Simulation summary

r2SCAN gives KTi4AsO2Te2 in P4/mmm a density of 5.01 g/cm³, an energy above competing phases of 43 meV/atom, a cohesive energy of 5.00 eV/atom and a states at Fermi level of 0.46 per eV per atom. r2SCAN+U gives Al3Mn2Li3O8 in No. 166 a formation energy of -2.68 eV/atom. r2SCAN gives TlCdZr12C6Te4 in No. 143 a shear modulus of 83 GPa and a Young's modulus of 206 GPa. r2SCAN gives the (111) surface of Pd13Si2 in P-1 a work function of 4.81 eV. r2SCAN gives Hf3N4 in No. 176 a calculated band gap of 1.83 eV. Experimentally, Hf3N4 (I-43d) has a band gap of 2.05 eV (soft X-ray absorption and emission spectroscopy). RPBE gives PdMgTe (110) in No. 216 (slab: large) an adsorption energy of H by RPBE of 0.06 eV, an adsorption energy of CO by RPBE of -0.86 eV and an adsorption energy of H less that of CO by RPBE of 0.92 eV. r2SCAN predicts that AlCaBO4 (112) in No. 62 has an ionization potential of 5.49 eV. r2SCAN gives ZnSiP2 (110) in No. 29 a surface energy of 1.05 J/m2. HSE06 predicts that antifluorite Rb2O in Fm-3m has a calculated band gap of 2.68 eV. HSE06 with spin-orbit coupling gives AuBiO2 in No. 63 a calculated band gap of 0.91 eV. r2SCAN predicts that Pd4Ir31Ta5 in No. 187 has a shear modulus of 182 GPa and a Young's modulus of 462 GPa. NEVPT2 gives TiGa2Sr2Ba2TeO12 in No. 166 an energy of Cr³⁺'s ⁴T2 band of 1.70 eV and an energy of Cr³⁺'s ⁴T1(F) band of 2.62 eV. r2SCAN predicts that the (10-11) surface of La3Ge2 in R-3 has a surface energy of 0.79 J/m2. HSE06 predicts that Ti2Nb3O19P3 in No. 13 has a calculated band gap of 3.59 eV. r2SCAN predicts that Ti3Ba2O8 in No. 65 has a formation energy of -3.34 eV/atom. HSE06 gives ScTlO2 in No. 166 a calculated band gap of 1.46 eV.